Ba$_{10}$Cu$_{5}$O$_{17}$ (No. 71)
functional: r2SCAN meta-GGA
formation energy from the elements: -2.10 eV/atom

La$_{2}$Ge$_{2}$Si (No. 12)
functional: r2SCAN meta-GGA
modulus of rigidity: 36 GPa
tensile modulus: 92 GPa

NaCr2S4 (P2/m)
functional: PBEsol+DMFT at 600 K with a fixed double counting, paramagnetic
DMFT gap in the paramagnetic phase: 0.0 eV
max. local √⟨m_z²⟩ (DMFT): 3.15 Bohr magnetons
DMFT persistent local moment: 2.86 Bohr magnetons

Ti$_{4}$Os$_{5}$Al (No. 123)
functional: the RPA on formation and cohesion (on r²SCAN's orbitals)
remark: from hcp Ti
RPA formation energy: -0.638 eV/atom

delafossite AgAlO2 (R-3m)
functional: r2SCAN meta-GGA
B$_{0}$: 176 GPa

AsPO$_{4}$ (No. 62)
functional: HSE06+D3
formation energy from the elements: -1.82 eV/atom

Cu2ZnSiS4 (Pc)
functional: HSE06 hybrid DFT
computed E$_{g}$ (direct): 3.06 eV
lab value: Cu2ZnSiS4 (wurtz-stannite, Pmn21): smallest direct gap = 3.32 eV (300 K)

CaLa$_{2}$Bi$_{2}$ (No. 127), (310) face
functional: r2SCAN meta-GGA
vacuum work function: 3.30 eV

Nb$_{14}$S$_{5}$ (No. 62)
functional: r2SCAN meta-GGA
computed band gap E$_{g}$: 0.00 eV

TlYS$_{2}$ (No. 166)
functional: r²SCAN+rVV10
modulus of rigidity: 30 GPa
tensile modulus: 76 GPa

manganese chromite (No. 227)
functional: r²SCAN+U
density: 4.91 g/cm^3
energy above the convex hull of competing phases: -46 meV atom⁻¹
lab value: density = 4.9 g/cm³ (spinel, X-ray density)

ZrTiAs (No. 139)
functional: the RPA on the bulk modulus (on r²SCAN's orbitals)
B$_{0}$ (RPA): 144 GPa

chalcopyrite lithium gallium telluride (No. 122)
functional: r²SCAN+rVV10
mean atomic volume: 29.5 Å^3/atom

Ti$_{6}$AuSb (No. 200)
functional: r2SCAN meta-GGA
formation energy from the elements: -0.41 eV/atom

NaBiSe2 (R-3m)
functional: r²SCAN+rVV10
computed band gap E$_{g}$: 1.46 eV

BaV$_{8}$O$_{16}$ (No. 2), double counting: fixed, bands: pbesol, kelvin: 600
functional: PBEsol+DMFT at 600 K with a fixed double counting, paramagnetic
DMFT gap in the paramagnetic phase: 0.0 eV
max. long-lived local moment m$_{z}$ (DMFT, PM phase): 1.71 Bohr magnetons
max. local √⟨m_z²⟩ (DMFT): 2.04 Bohr magnetons

Cd5TeSe4 (P3m1)
functional: r²SCAN+rVV10
computed E$_{g}$ (direct): 0.43 eV
lab value: CdSe0.8Te0.2 (alloy, P63mc): band gap = 1.56 eV (film, optical absorption)

LiCl·H$_{2}$O (No. 63)
functional: r²SCAN+rVV10
B$_{0}$: 32 GPa

Tm$_{6}$Ni$_{2}$Hg (No. 71)
functional: r2SCAN meta-GGA
remark: 4f moments left out
total magnetic moment per atom: 0.00 μ_B/atom

Mg$_{4}$CdO$_{5}$ (No. 12)
functional: GW (G0W0@r²SCAN)
computed band gap E$_{g}$: 5.42 eV

Mn$_{2}$CoAl$_{2}$B$_{2}$ (No. 65)
functional: r2SCAN meta-GGA
B$_{0}$: 147 GPa

LiIn$_{3}$As$_{2}$S$_{2}$ (No. 115), (001) face
functional: r²SCAN+rVV10
IP: 4.71 eV

CaMo2O4 (Fd-3m)
functional: r²SCAN+U
maximum atomic magnetic moment μ$_{max}$: 1.77 Bohr magnetons
net magnetization: 0.00 T
energetic preference for ferromagnetism over the lowest-lying alternative ordering: -81.3 meV per magnetic atom

Fe$_{2}$CoGe (No. 216)
functional: r2SCAN meta-GGA
mean atomic volume: 11.5 Å^3/atom